DFT results

compound, space group, case, theory, remark, result, experiment
monoclinic Cd5S2SeTe2, "Cm, no. 8", -, BLYP+D3(BJ), -, ΔEf -0.53 eV per atom, -
rhombohedral NpB2Ge, "R-3m, no. 166", -, DFT (PBEsol), -, theoretical density 8.989 g/cm3; ⟨dNN⟩ 2.027 Å; a-axis lattice constant 7.427 Å; c-axis length 11.53 Å; average distance from the Ge site to its 2 nearest neighbors 2.009 Å, -
trigonal MgPb5Se3Te3, "P3m1, no. 156", (11-20) in-plane biaxial strain of -4.5%, hybrid DFT (HSE06), -, a-axis lattice constant 4.298 Å; c-axis length 20.76 Å; theoretical density 8.059 g/cm3; ⟨dNN⟩ 2.924 Å; minimum distance from Pb to its nearest neighbors 2.944 Å; maximum first-shell Pb–neighbour separation r_max 3.215 Å, -
SrIr2O6, P-31m, +1.5% uniaxial strain along [0001], DFT (PBEsol), -, net spin moment 0.17 Bohr magnetons per atom, -
monoclinic InTlK2Sb2, "Cm, no. 8", -, DFT-LDA, without LO-TO splitting, top zone-centre optical mode 155 cm-1, -
rhombohedral Zn3Cr3O8, "R-3m, no. 166", up-up-down spin configuration, DFT (r2SCAN), -, net spin moment 0.18 Bohr magnetons per atom, -
tetragonal FeNi3, "I4/mmm, no. 139", -, PET-OMat-S (machine-learned potential), -, volume per atom 11.0 Å³ per atom, FeNi3 (Pm-3m): volume = 11.14 Å³/atom (diffraction)
tellurobismuthite (Bi2Te3), -, uniaxially strained by +1.6% along [0001], DFT-LDA, doubtful: the gap is so narrow that the bands may be inverted, mh* (harmonic average over directions) 0.057 m0, unstrained Bi2Te3 (R-3m): hole mass = 0.21 m_e (300 K)
orthorhombic MgCd3S3Se, "Amm2, no. 38", -, MACE-MPA-0+D3(BJ) (machine-learned potential), -, B0 54 GPa, -
trigonal W2ZrS4Se2, "P-3m1, no. 164", -, rMS-RPBEl, -, average DOS within approximately ±0.2 eV of the Fermi level 0.272 states/eV per atom, -
rhombohedral Au3TeSe3Br, "R3m, no. 160", -, DFT (r2SCAN), -, electron effective mass m* 0.47 m0, -
monoclinic Ga3Al3S6TeSe2, "Cm, no. 8", -, DFT (r2SCAN), -, mh* (harmonic average over directions) 0.752 m0, -
monoclinic C8H8As2Se2, "C2/c, no. 15", under 3 GPa pressure, HSE06+D3(BJ), -, calculated E_gap 0.43 eV, -
monoclinic C14H10P2, "P21/c, no. 14", -, DD-RSH-CAM, -, calculated minimum vertical band gap 4.074 eV, -
hexagonal N, "P63/mmc, no. 194", (0001) in-plane biaxial strain of +1%, rev-vdW-DF2, -, calculated E_gap 6.91 eV, "N2 (Pa-3): optical gap = 8.5 eV (film, 6 K, VUV absorption)"
triclinic C14H4S12, "P-1, no. 2", -, evGW0@PBEsol, -, calculated minimum vertical band gap 2.704 eV, -